First-principles data

HSE06 predicts that PtNiSi in F4̄3m has a calculated E_g of 0.00 eV. When PtNiSi (P-62m) is measured, the band gap is 0 eV (metallic, no gap).
GFN1-xTB (tight binding) predicts that SiSn in R-3m (+1% uniaxial strain along [0001]) has an average volume per atom of 26.6 Å³/atom.
PBEsol predicts that zirconium(IV) sulfide in Fd3̄m has an average volume per atom of 22.7 Å³/atom.
PBEsol+D3(BJ) gives copper zinc tin sulfide in I4̄ (-4.5% [001] uniaxial strain) a calculated E_g of 0.15 eV.
optB88-vdW gives YRhPdZn in F4̄3m (remark: doubtful: it includes the strain energy of another functional's geometry) a formation energy per atom of -0.69 eV atom⁻¹.
r²SCAN gives FeNi₇ in Fm3̄m a total magnetic moment per atom of 1.02 μB/atom.
OFR2 predicts that Sc₂AuAg in P4/mmm has an electronic density of states near the Fermi level (within about 0.2 eV) of 0.702 states/eV per atom and a mean Fermi velocity ⟨v_F⟩ of 4.626 10⁵ m/s.
r²SCAN gives Ca3STe2 in P-3m1 a formation energy per atom of -2.05 eV atom⁻¹.